Simulation summary

Formula, Space group, Functional, Remark, Result, measured
hafnium triiodide, No. 189, hybrid DFT (HSE06), -, calculated direct band gap 1.07 eV; ρ 5.06 g/cm3; energy above the convex hull of competing phases -47 meV/atom, -
LiOsWO6, P321, hybrid DFT (HSE06), -, calculated direct band gap 1.75 eV; ρ 8.67 g/cm3, -
ScFe₄P₂, No. 136, DFT (r2SCAN), -, ΔHf -0.61 eV/atom, -
SrGa2S4, Cccm, G0W0 with the Bethe-Salpeter equation (from r2SCAN), "estimated for the indirect exciton, with the direct one at 4.35 eV", calculated G0W0+BSE optical gap 4.26 eV, "SrGa2S4 (orthorhombic, Fddd): band gap = 4.4 eV"
In2CrTe4, I4/m, DFT (r2SCAN), -, ρ 5.37 g/cm3; energy above the convex hull of competing phases 74 meV/atom; cohesive energy 2.87 eV/atom, -
V₂W₃C₅, No. 187, DFT (r2SCAN), -, shear elastic modulus 216 GPa; tensile modulus 539 GPa, -
CsWTc₂As₃, No. 11, r2SCAN+rVV10, -, ρ 6.91 g/cm3; energy above the convex hull of competing phases 21 meV/atom; cohesive energy 4.88 eV/atom, -
NaAuCd, Pnma, DFT (r2SCAN), -, calculated band-gap energy 0.00 eV, -
RbVMoCl6, P3m1, r2SCAN+rVV10, -, net magnetic moment μ 0.00 μB per atom, -
B-gadolinium oxide, -, hybrid DFT (HSE06), -, calculated direct band gap 5.50 eV; ρ 8.31 g/cm3, "optical gap = 5.1 eV (roughly, at an unstated temperature, by electron energy-loss spectroscopy, on a thinned polycrystal), density = 8220 kg/m³ (monoclinic)"
ScZrBr₄F₂, No. 65, r2SCAN+rVV10, -, average volume per atom 24.9 Å³ per atom, -
LiMgMn2O4, C2/c, PBE+U, -, ρ 4.19 g/cm3, -
AcAlCl₆, No. 81, r2SCAN+rVV10, -, net magnetic moment μ 0.00 μB per atom, -
Ta₇Fe₆, No. 166, DFT-PBE, -, ΔHf -0.20 eV/atom, -
Ac₂SbI₃, No. 7, r2SCAN+D4, the crystal is unstable, decomposition energy for loss of solid I -0.27 eV per I atom, -
LaTeCl, No. 129, "an optimally tuned hybrid (PBE-based, with a spin-orbit correction)", -, calculated lowest direct band gap minus fundamental band gap from the optimally tuned hybrid 0.00 eV, -